Within GGA-PBE, TaVS5 (space group Pm, No. 6) is found to have a N(E) within ~0.2 eV of EF of 0.481 states/eV per atom. Within GGA-PBEsol, L12-ordered AgAu3 (+1.5% biaxial strain in the (001) plane, other dimensions held) is found to have a N(E) within ~0.2 eV of EF of 0.268 states/eV per atom, a ⟨vF⟩ of 9.968 10⁵ m/s, an E_strain of 7.648 meV per atom and a mean biaxial stress (tension positive) of 4.634 GPa. Within PW91, Ru3Ir2Co (space group P-3m1, No. 164) (-0.75% uniaxial strain along [0001]) is found to have a N(E) within ~0.2 eV of EF of 1.061 states/eV per atom, a spin polarisation in the vicinity of the Fermi level of -8.57 % and a maximum local spin moment of 1.291 μB. PdPtGeSi (space group Pm, No. 6) was studied in GGA-PBE, where its N(E) within ~0.2 eV of EF equals 0.265 states/eV per atom. Sn2S2SeTe (space group P3m1) was studied in PBE+D3(BJ), where its N(E) within ~0.2 eV of EF equals 0.276 states/eV per atom, its free-carrier plasma energy averaged over all directions equals 2.503 eV, its ωp (basal plane) equals 2.920 eV, its intraband plasma frequency ωp (E ∥ c) equals 1.318 eV, its orientationally averaged ρλ figure of merit equals 38.69 10⁻¹⁶ Ω m² and its basal-plane ρλ equals 28.84 10⁻¹⁶ Ω m². CoPd (space group Cmmm, No. 65) (+2% uniaxial strain along [001]) was studied in GGA-PBEsol, where its N(E) within ~0.2 eV of EF equals 0.999 states/eV per atom, its spin polarisation in the vicinity of the Fermi level equals -74.03 %, its maximum local spin moment equals 1.895 μB, its E_strain equals 2.196 meV per atom and its stress along the uniaxial loading direction (positive for tension) equals 2.787 GPa. In experiments on unstrained CoPd (alloy, Fm-3m), the ordered moment is 2 μB (for Co, neutron diffuse scattering). PbGe7 (space group Pmm2) was studied in LDA, where its N(E) within ~0.2 eV of EF equals 0.038 states/eV per atom, its G_VRH equals 43.17 GPa, its polycrystalline Young's modulus (Hill) equals 105.7 GPa, its VRH Poisson's ratio equals 0.224, its polycrystalline longitudinal elastic wave velocity vl equals 4.387 km s⁻¹ and its transverse acoustic velocity vT in polycrystalline form equals 2.617 km s⁻¹. HfCoSi (space group F-43m, No. 216) (-2.25% biaxial strain in the (110) plane) was studied in GGA-PBEsol, where its N(E) within ~0.2 eV of EF equals 1.517 states/eV per atom, its ⟨vF⟩ equals 1.693 10⁵ m/s, its spin polarisation in the vicinity of the Fermi level equals -16.74 %, its maximum local spin moment equals 0.313 μB, its E_strain equals 12.15 meV per atom and its mean biaxial stress (tension positive) equals -5.576 GPa. Within r²SCAN, Co2OS (space group P-6m2, No. 187) (at 10 GPa) is found to have a N(E) within ~0.2 eV of EF of 0.454 states/eV per atom and a ⟨vF⟩ of 2.279 10⁵ m/s. Within WC, nickel selenide (space group R3m, No. 160) is found to have a N(E) within ~0.2 eV of EF of 0.522 states/eV per atom. aluminum antimonide (space group P4/mmm, No. 123) (on the lattice of SnSb) was studied in GGA-PBEsol, where its N(E) within ~0.2 eV of EF equals 0.514 states/eV per atom. Within GGA-PBE, Pt2AgNiSi4 (space group Pm, No. 6) is found to have a N(E) within ~0.2 eV of EF of 0.366 states/eV per atom. Sn3Pb4Si3 (space group Cm) was studied in r²SCAN+rVV10, where its N(E) within ~0.2 eV of EF equals 0.128 states/eV per atom. MnP-type iron monophosphide (space group Pnma, No. 62) was studied in GGA-PBEsol (remark: doubtful), where its N(E) within ~0.2 eV of EF equals 0.259 states/eV per atom. ZrPtSe4 (space group P-3m1) was studied in GFN1-xTB (tight binding) (remark: doubtful: it relaxed to a cell whose proportions differ from the given one's by over 8%), where its N(E) within ~0.2 eV of EF equals 0.383 states/eV per atom. Within GGA-PBEsol, InSbPAs (space group Pmm2, No. 25) (on the lattice of InGaPAs) is found to have a N(E) within ~0.2 eV of EF of 0.474 states/eV per atom and a ⟨vF⟩ of 5.672 10⁵ m/s. Within MS2, Fe3Si (space group Fm-3m) is found to have a N(E) within ~0.2 eV of EF of 0.793 states/eV per atom, a ⟨vF⟩ of 1.616 10⁵ m/s, a spin polarisation in the vicinity of the Fermi level of 56.43 % and a maximum local spin moment of 2.450 μB. In the lab, it shows an ordered moment of 2.4 μB (for Fe). Within WC, TlNdTe2 (space group R-3m) is found to have a N(E) within ~0.2 eV of EF of 4.043 states/eV per atom, a ⟨vF⟩ of 0.317 10⁵ m/s, a spin polarisation in the vicinity of the Fermi level of 98.72 % and a maximum local spin moment of 3.224 μB. PdPtSn8 (space group C222) (-1.5% uniaxial strain along [100]) was studied in r²SCAN, where its N(E) within ~0.2 eV of EF equals 0.352 states/eV per atom, its E_strain equals 1.444 meV per atom and its stress along the uniaxial loading direction (positive for tension) equals -1.219 GPa. full-Heusler LiPd2Si was studied in AM05, where its N(E) within ~0.2 eV of EF equals 0.417 states/eV per atom, its ⟨vF⟩ equals 7.653 10⁵ m/s, its G_VRH equals 48.65 GPa, its polycrystalline Young's modulus (Hill) equals 132.4 GPa, its C11 equals 186.6 GPa and its C12 equals 145.4 GPa. AgNi (space group P4/mmm, No. 123) was studied in LDA, where its N(E) within ~0.2 eV of EF equals 1.500 states/eV per atom, its ⟨vF⟩ equals 2.498 10⁵ m/s, its spin polarisation in the vicinity of the Fermi level equals -45.65 % and its maximum local spin moment equals 0.236 μB. Within GGA-PBE, Sr2TiIrS6 (space group I4/m, No. 87) is found to have a N(E) within ~0.2 eV of EF of 0.436 states/eV per atom. PdNi (space group P-3m1, No. 164) (-3% biaxial strain in the (0001) plane, other dimensions held) was studied in r²SCAN, where its N(E) within ~0.2 eV of EF equals 1.550 states/eV per atom, its ⟨vF⟩ equals 2.577 10⁵ m/s, its spin polarisation in the vicinity of the Fermi level equals -75.52 % and its maximum local spin moment equals 0.875 μB. Within LDA, La2ScRuO6 (space group Fm-3m, No. 225) is found to have a N(E) within ~0.2 eV of EF of 0.456 states/eV per atom and a maximum local spin moment of 0.002 μB.